Simulation summary

We ran r²SCAN on Ge2HfPt2Zr (P-4m2, #115) and found that its formation energy from the elements is -1.10 eV per atom.
We ran r²SCAN+rVV10 on HgAsO3 (P-31m) and found that its bulk modulus B is 106 GPa.
When Cs2HfO3 (Cmce, #64) is calculated with r²SCAN, the net magnetic moment μ is 0.00 μB per atom.
When GaO3Rh (P6_3/mmc, #194) is calculated with a fit to the RPA's screening (on r²SCAN's bands), the inverse screening length is 1.48 Å⁻¹.
We ran r²SCAN on scandium disilicate (P2_1/c, #14) and found that its mean atomic volume is 11.4 Å3/atom. In experiments on Sc2Si2O7 (C2/m), the volume is 11.47 Å³/atom (diffraction).
When calcium nitride (Pbca, #61) is calculated with r²SCAN, the net magnetic moment μ is 0.00 μB per atom.
We ran r²SCAN on calcium metavanadate (C2/m, #12) and found that its net magnetic moment μ is 0.00 μB per atom.
When Sb4SeS6 (P2) is calculated with HSE06, on the structure from r²SCAN+rVV10, of the electrons alone, at long wavelengths, the birefringence Δn calculated with HSE06 is 0.760 and the n_HSE06 is 2.910.
When B3 magnesium oxide is calculated with r²SCAN, the volumetric mass density is 2.82 g/cm3 and the cohesive energy per atom is 5.10 eV per atom. When MgO (Fm-3m) is measured, the density is 3.58 g/cm³ (Irtran 5) and the cohesive energy is 5.18 eV per atom (six-coordinate structure).
We ran r²SCAN+U on BiMnGeO5 (Pbam) and found that its formation energy from the elements is -1.79 eV per atom.
When Cu2Ni2YZn (Cmmm, #65) is calculated with r²SCAN, the net magnetic moment μ is 0.00 μB per atom.
We ran G0W0 from r²SCAN, with r²SCAN's spin-orbit correction on BiCaO3 (R3, #146) (wavelength: 430, thickness: 400, diameter: 20, bias: 0.8, gap: G0W0, bands: semilocal) and found that its calculated bandgap of the photodiode absorber is 1.89 eV.
We ran r²SCAN on Li4NbO4 (I4/m) and found that its smallest principal plasma frequency ħω_p is 0.08 eV, its intermediate-to-maximum principal plasma frequency ratio is 0.01, its integrated solar absorptance A_sol of an optically flat surface is 61 %, its visible light transmittance of a film 10 nm thick is 98 %, its plasmonic quality factor −ε1/ε2 at 633 nm is 0.00 and its 633 nm reflectivity is 40 %.
We ran Boltzmann equation in the hybrid HSE06 on Ag2CdO4 (I4_1/amd, #141) and found that its fractional contribution of the wave-like channel to κph at T = 300 K (BTE, HSE06 force constants) is 3.78 %, its κL,max/κL,min at 300 K (HSE06, BTE) is 9.05, its min. principal κL (300 K, BTE, HSE06) is 2.49 W m-1 K-1, its phonon ⟨Γ/ω⟩ at 300 K (HSE06, BTE) is 1.65 %, its orientationally averaged κph at T = 300 K from the BTE with HSE06 force constants is 15.84 W m-1 K-1 and its average lattice thermal conductivity at 300 K for a grain size of 50 nm (HSE06) is 8.9 W m-1 K-1.
When Mg4Se5Zn (R3m, #160) is calculated with r²SCAN+rVV10, the mean atomic volume is 25.3 Å3/atom.
We ran r²SCAN on CuGaMo2O8W (Cmc2_1, #36) and found that its mean atomic volume is 10.8 Å3/atom.